First-principles data

Ti<sub>4</sub>RuPd [P4/mmm], biaxial ε<sub>∥</sub> = -2%, (001) plane | DFT-PBEsol | strain energy: 10.20 meV atom⁻¹ | average in-plane stress (tensile positive): -5.107 GPa
HfMoS<sub>3</sub>Te [P3m1], biaxial ε<sub>∥</sub> = +0.8%, (0001) plane | HSEsol | DOS near E<sub>F</sub> (about ±0.2 eV): 0.234 states/eV per atom
In<sub>2</sub>Ga<sub>3</sub>As<sub>4</sub>Sb [R3m], biaxial ε<sub>∥</sub> = -2%, (0001) plane | PET-OMAD-S (machine-learned potential) | lowest q = 0 optical phonon frequency ν<sub>opt</sub> (minus sign if imaginary): 26.61 cm⁻¹
ZnHfO<sub>3</sub> [R3c] | DFT (r2SCAN) | elastic tensor component C<sub>13</sub>: 120.7 GPa | elastic tensor component C<sub>33</sub>: 260.8 GPa | elastic tensor component C<sub>44</sub>: 82.78 GPa | VRH Poisson's ratio: 0.303 | longitudinal sound speed in the polycrystalline material: 5.925 km s⁻¹ | polycrystalline transverse sound velocity: 3.148 km s⁻¹
La<sub>3</sub>AuS<sub>6</sub> [P-1] | hybrid DFT (HSE06) | volume per atom: 25.9 Å³/atom
Ni3InSn2 [P6/mmm] | hybrid DFT (HSE06) | ΔE<sub>f</sub>: -0.32 eV atom⁻¹
CoSn<sub>2</sub> (cobalt distannide) [Fm-3m], biaxial ε<sub>∥</sub> = +0.5%, (001) plane | DFT (r2SCAN) | volume per atom: 19.4 Å³/atom [expt.: unstrained CoSn2 (I4/mcm): volume = 18.42 Å³/atom (diffraction)]
MgZn<sub>3</sub>S<sub>2</sub>Te<sub>2</sub> [Pm] | DFT-PBEsol | lowest q = 0 optical phonon frequency ν<sub>opt</sub> (minus sign if imaginary): 32.66 cm⁻¹
Mg<sub>2</sub>HgZn<sub>2</sub>Se<sub>5</sub> [R3m], uniaxially strained by +3% along [11-20] | hybrid DFT (HSE06) | unit-cell edge length a: 4.154 angstrom | unit-cell parameter c: 50.95 angstrom | ρ<sub>calc</sub>: 4.966 g/cm³ | mean nearest-neighbour distance: 2.530 angstrom | shortest Se nearest-neighbour distance: 2.469 angstrom | distance from Se to its farthest first-shell neighbor: 2.649 angstrom
Sc<sub>4</sub>InAl [P-6m2] | LDA (VWN) | DOS near E<sub>F</sub> (about ±0.2 eV): 1.424 states/eV per atom
delta-AuSn [P6<sub>3</sub>/mmc], uniaxially strained by +1% along [0001] | DFT (r2SCAN) | unit-cell edge length a: 4.346 angstrom | unit-cell parameter c: 5.637 angstrom | ρ<sub>calc</sub>: 11.37 g/cm³ | mean nearest-neighbour distance: 2.848 angstrom | shortest Au nearest-neighbour distance: 2.819 angstrom | distance from Au to its farthest first-shell neighbor: 2.878 angstrom [expt.: unstrained AuSn (NiAs type, P63/mmc): a = 4.31, c = 5.51 Å, density = 11.6 g/cm³]
Ga3B2P5 [Imm2] | PET-MAD-S 1.6+D3(BJ) (machine-learned potential) | bulk modulus B<sub>0</sub>: 110 GPa